First-principles data

orthorhombic Si₃C in No. 44, -1.5% (001) biaxial strain by r²SCAN -> volume 14.6 Å³ per atom
HfNbGe2 in Imm2, on the lattice of HfMoGe2 by HSE06 -> density of states within about 0.2 eV of the Fermi level 0.659 states/eV per atom, mean Fermi velocity 2.677 10⁵ m/s
CoIr7 in Fm-3m by HSE06 (remark: without LO-TO splitting) -> highest zone-center phonon frequency 224 cm⁻¹
Na2HfWO6 in R-3 by r²SCAN (remark: doubtful) -> hole mass (harmonic mean over directions) 4.227 m_e
tetragonal KTlH₂Br₄ in No. 97 by HSE06 -> computed smallest direct gap 4.664 eV, hole mass (harmonic mean over directions) 0.725 m_e
half-Heusler MgCuSn by r²SCAN -> lattice constant a 6.179 Å, density 5.816 g/cm³, mean distance to the nearest neighbour 2.675 Å [experimental value: a = 6.26 Å (CaF2 type)]
tetragonal ordered Cs₀.₂₅K₀.₇₅H in No. 139, +0.8% (001) biaxial strain by HISS -> computed band gap 3.97 eV
tetragonal Ag₂CuGeS₄ in No. 82 by r2SCAN+rVV10 -> density of states within about 0.2 eV of the Fermi level 0.729 states/eV per atom
orthorhombic BaCu₃O₄ in No. 65, +1% (010) biaxial strain by PBEsol -> density of states within about 0.2 eV of the Fermi level 0.332 states/eV per atom, spin polarisation near the Fermi level 1.11 %, largest spin moment on one atom 0.205 μB, energy relative to the unstrained cell 1.371 meV/atom, mean in-plane stress, positive in tension 1.458 GPa
trigonal In₃AlPAs₃ in No. 156 by HSE06 -> computed band gap 0.92 eV
rhombohedral Ga₃AlP₂Sb₂ in No. 160, +1.2% [112̄0] uniaxial strain by r²SCAN (remark: without LO-TO splitting) -> highest zone-center phonon frequency 430 cm⁻¹
orthorhombic In₄AlP₄Sb in No. 44 by OFR2 (remark: doubtful: it includes the strain energy of another functional's geometry) -> formation energy -0.31 eV per atom
TiGe3O8 in C2/m by r²SCAN -> mean distance from the Ti site to its 6 nearest neighbours 1.947 Å
orthorhombic TiNbNi in No. 46 by LDA -> density of states within about 0.2 eV of the Fermi level 1.091 states/eV per atom
monoclinic CdZn₂Te₃ in No. 9, -0.75% (001) biaxial strain by PBEsol -> volume 29.5 Å³ per atom
rhombohedral BaHfBi₂ in No. 166 by r²SCAN -> lowest optical phonon at the zone centre (negative if imaginary) 70.97 cm⁻¹
rhombohedral Mg₂Cd₃S₄Se in No. 160 by PET-OMAD-S (machine-learned potential) -> lowest optical phonon at the zone centre (negative if imaginary) 26.00 cm⁻¹
monoclinic Cu₂CdGeSe₃Te in No. 8, +1% strain along the [010] axis, no transverse cell relaxation by r²SCAN -> mean distance to the nearest neighbour 2.472 Å, shortest distance from Se to its first shell of neighbours 2.418 Å, longest distance from Se to its first shell of neighbours 2.698 Å
monoclinic SrSnP₂O₈ in No. 12 by r2SCAN+D3(BJ) (remark: doubtful) -> hole mass (harmonic mean over directions) 2.070 m_e
rhombohedral Fe₂Mn₂Al in No. 166 by PET-OMat-S (machine-learned potential) -> formation energy -0.09 eV per atom
In3Al2N5 in I-4m2 by HSE06 -> computed band gap 1.55 eV [experimental value: Al0.40In0.60N (alloy, P63mc): optical gap 2.3 eV (film, 298 K, apparent gap, high residual carrier concentration, optical transmittance)]
TiNiGa in P-62m, -1% biaxial strain in the (10-10) plane by r²SCAN -> density of states within about 0.2 eV of the Fermi level 0.607 states/eV per atom, energy relative to the unstrained cell 2.251 meV/atom, mean in-plane stress, positive in tension -2.865 GPa
orthorhombic InAl₂N₃ in No. 36 by PBEsol (remark: without LO-TO splitting) -> highest zone-center phonon frequency 714 cm⁻¹
orthorhombic Ta₂AlCo₅ in No. 21 by optB86b-vdW -> density of states within about 0.2 eV of the Fermi level 0.955 states/eV per atom, spin polarisation near the Fermi level -25.57 %, largest spin moment on one atom 0.882 μB
cubic ordered NaBr₀.₇₅I₀.₂₅ in No. 221 by LDA -> formation energy -1.73 eV per atom
magnesium aluminate spinel in No. 227, -2.4% (111) biaxial strain by r²SCAN (remark: without LO-TO splitting) -> highest zone-center phonon frequency 809 cm⁻¹ [experimental value: unstrained MgAl2O4 (cubic spinel, Fd-3m): highest zone-centre phonon 768 cm⁻¹ (single crystal, confocal Raman)]
hexagonal LuCuGe in No. 194 by HSE06 -> volume 18.4 Å³ per atom
rhombohedral CdHfN₂ in No. 166, +0.8% (0001) biaxial strain by HSE12 -> computed smallest direct gap 3.740 eV, energy relative to the unstrained cell 2.279 meV/atom, mean in-plane stress, positive in tension 3.802 GPa
BaZnAg3 in I4mm by r²SCAN -> volume 23.9 Å³ per atom
orthorhombic copper germanate by r2SCAN+D3(BJ) (remark: not the ground state; without LO-TO splitting) -> highest zone-center phonon frequency 866 cm⁻¹ [experimental value: highest zone-centre phonon 880 cm⁻¹ (orthorhombic, powder, 300 K, FT-Raman spectroscopy)]
tetragonal W₂Ni in No. 140 by PBEsol -> formation energy 0.06 eV per atom
rhombohedral Ca₂RuPt₃ in No. 166 by optB88-vdW -> density of states within about 0.4 eV of the Fermi level 0.792 states/eV per atom